[rigid-ion Morse (force field)] cubic perovskite BaSnO3, under uniaxial strain of +1% in the [111] direction: mean atomic volume = 14.1 A^3/atom [experiment: unstrained BaSnO3 (Pm-3m): volume 13.87 Å³/atom (diffraction)]
[DFT-PBE] In2Ga2AlSb5 [Imm2], +3% biaxial strain parallel to (001) (remark: doubtful): E(ε) − E(0) = 10.92 meV per atom
[DFT-r2SCAN] MnGe3SSe3 [R3m]: calculated energy gap = 0.41 eV
[r²SCAN+D3(BJ)] AuAlF4 [Cmmm] (remark: doubtful): lattice constant b = 7.899 Å
[DFT-PBEsol] Pd3Ni3GeSi2 [P-6], -2% biaxial strain parallel to (0001): calculated energy gap = 0.00 eV
[DFT-r2SCAN] Hg3Zn5O8 [Pm] (remark: doubtful: it includes the strain energy of another functional's geometry): formation enthalpy = -1.09 eV per atom
[HSE06@PBE] BaLaAlO4 [I4mm], on the lattice of SrLaAlO4: calculated minimum direct energy gap = 4.504 eV
[DFT-PBE] Pd2AgRu [Fm-3m]: magnetization M = 0.72 μB/atom
[DFT-r2SCAN] Th2AsO2I [P4mm]: bulk modulus B_0 = 41 GPa
[DFT (LDA)] AuHO2, atomically thin sheet, uniaxial strain ε_xx = -0.75%, x ∥ shortest lattice vector (remark: doubtful): IP = 6.20 eV
[WC] NbAs [P-6m2] (remark: doubtful: it includes the strain energy of another functional's geometry): formation enthalpy = -0.72 eV per atom
[PBE0@PBE] HfZr3C4 [P-43m]: calculated minimum direct energy gap = 1.143 eV